DFT results

Q: What does HSE06+D3(BJ) give for ordered ScOCl$_{0.5}$Br$_{0.5}$ [Pmm2]?
A: The calculated bandgap energy is 4.92 eV.

Q: What does TM give for CdGaAlSTe3 [P1] (remark: doubtful)?
A: The electron effective mass is 0.37 m_0.

Q: What does DFT (PBEsol) give for AlGa$_2$AuSb$_4$ [C2/m]?
A: The bulk elastic modulus is 62 GPa.

Q: What does r2SCAN meta-GGA give for Mn$_2$VNb [Cmmm]?
A: The unit-cell parameter a is 4.178 angstrom, the b is 4.184 angstrom, the c lattice constant is 5.924 angstrom, the crystal density is 8.135 g/cm^3, the nearest-neighbor distance averaged over all atoms is 2.538 angstrom and the average distance from Nb to its 14 nearest neighbors is 2.759 angstrom.

Q: What does DFT (PBEsol) give for ordered CdSe$_{0.25}$Te$_{0.75}$ [Pm] (-1.5% (001) biaxial strain)?
A: The total energy per atom referenced to zero strain is 2.901 meV atom⁻¹ and the average in-plane normal stress (+ tensile, − compressive) is -0.948 GPa.

Task: estimate the DFT (PBEsol) result for Hf$_3$MgN$_4$ [Pm$\bar{3}$m].
Answer: bulk elastic modulus 259 GPa

Q: What does r2SCAN meta-GGA give for ordered CsLiSe$_{0.5}$Te$_{0.5}$ [P4mm]?
A: The formation energy is -1.31 eV atom⁻¹.

Task: estimate the HISS result for SnAu$_2$MgTe$_4$ [I$\bar{4}$].
Answer: calculated bandgap energy 0.51 eV

Q: What does r2SCAN meta-GGA give for Ba$_3$B$_2$Ti$_3$O$_{12}$ [P$\bar{6}$2m] (+1.6% (0001) biaxial strain)?
A: The total energy per atom referenced to zero strain is 5.292 meV atom⁻¹ and the average in-plane normal stress (+ tensile, − compressive) is 3.978 GPa.

Q: What does r2SCAN meta-GGA give for AuBa$_2$O$_2$Br [R$\bar{3}$m]?
A: The volume is 27.1 Å^3/atom.

Task: estimate the DFT (PBEsol) result for CoZn$_3$N [P4/mmm] (remark: without LO-TO splitting).
Answer: maximum zone-center phonon frequency (no LO-TO splitting) 755 cm-1

Q: What does OFR2 give for A15 AuV$_3$ (-1.2% (001) biaxial strain)?
A: The volume is 13.8 Å^3/atom.
Experiment gives unstrained AuV3 (Pm-3m) a volume of 15.57 Å³/atom (diffraction).

Task: estimate the r²SCAN+rVV10 result for GeZr$_4$S$_3$Se$_7$ [P3m1].
Answer: volume 24.2 Å^3/atom

Task: estimate the optB86b-vdW result for ordered CsCo$_2$Se$_{1.5}$S$_{0.5}$ [Amm2] (remark: doubtful: it includes the strain energy of another functional's geometry).
Answer: formation energy -0.57 eV atom⁻¹

Q: What does AK13 give for ordered Mg$_{0.5}$Hg$_{0.5}$F$_2$ [P4/mmm]?
A: The average electronic part of the relative permittivity is 2.472, the lowest photon energy hν with α ≥ 10 μm⁻¹ is 4.986 eV, the reflectivity R(λ = 589 nm) is 4.684 %, the n at 589 nm is 1.552, the imaginary refractive index (589 nm) is 0.000 and the n at 193 nm is 1.539.

Q: What does rVV10 give for ordered Mg$_{0.2}$Cd$_{0.2}$Zn$_{0.6}$S$_{0.2}$Se$_{0.8}$ [Cm] (remark: doubtful: it includes the strain energy of another functional's geometry)?
A: The formation energy is -0.81 eV atom⁻¹.

Task: estimate the r2SCAN meta-GGA result for CuSnF6 [P-1] (-4.5% uniaxial strain along [010], other dimensions held).
Answer: magnetization M 0.12 μB/atom

Task: estimate the DFT-LDA result for rock-salt SnTe [Fm-3m] (remark: doubtful; without LO-TO splitting).
Answer: maximum zone-center phonon frequency (no LO-TO splitting) 17 cm-1
Experiment gives SnTe (Fm-3m) a zone-centre TO phonon of 3.2 meV (rock salt, 4 K).

Task: estimate the DFT (PBEsol) result for Ni$_2$VTiSi$_4$ [P4/mmm].
Answer: volume 12.1 Å^3/atom

Q: What does HISS give for Ga4BSb5 [I-4]?
A: The volume is 25.8 Å^3/atom.

Q: What does r2SCAN meta-GGA give for LaScIn2O6 [R-3] (-0.8% uniaxial strain along [11-20]) (remark: without LO-TO splitting)?
A: The maximum zone-center phonon frequency (no LO-TO splitting) is 594 cm-1.

Task: estimate the DFT (PBEsol) result for TiCu$_2$Fr$_2$Te$_4$ [C222].
Answer: electron effective mass 0.70 m_0

Task: estimate the GFN1-xTB (tight binding) result for WSe3 [Im-3] (-2% biaxial strain in the (001) plane).
Answer: volume 20.0 Å^3/atom

Q: What does HSE06 hybrid DFT give for Ba2SrY4O9 [R3]?
A: The calculated bandgap energy is 5.07 eV.

Task: estimate the DFT (PBEsol) result for sphalerite (zinc sulfide) (+0.5% (111) biaxial strain).
Answer: volume 19.3 Å^3/atom
Experiment gives unstrained ZnS (F-43m) a volume of 19.84 Å³/atom (diffraction).

Q: What does r²SCAN+rVV10 give for Mg$_3$STe$_2$ [Imm2]?
A: The hole effective mass (harmonic mean over directions) is 0.697 m_0.

Q: What does r²SCAN0 give for Al3InAs4 [P-43m]?
A: The calculated bandgap energy is 3.02 eV.

Task: estimate the HSE06 hybrid DFT result for MgSc$_2$Ba [Fm$\bar{3}$m].
Answer: calculated bandgap energy 0.00 eV

Q: What does r²SCAN+SOC give for TaNbWMo [P4mm]?
A: The volume is 16.7 Å^3/atom.

Q: What does DFT (PBEsol) give for PbSrNa$_2$Br$_6$ [R3]?
A: The G$_{VRH}$ is 6.34 GPa, the VRH-averaged elastic modulus E is 17.14 GPa, the stiffness matrix element C11 is 27.49 GPa, the stiffness matrix element C12 is 16.31 GPa and the stiffness matrix element C13 is 15.59 GPa.

Q: What does ωB97X give for zinc tungstate [I4$_1$/a]?
A: The calculated minimum direct energy gap is 9.037 eV.

Q: What does HSEsol give for ordered ScTe$_{0.5}$Se$_{0.5}$ [P$\bar{6}$m2]?
A: The DOS near E$_F$ (about ±0.2 eV) is 0.479 states/eV per atom and the ⟨v$_F$⟩ is 3.472 10⁵ m/s.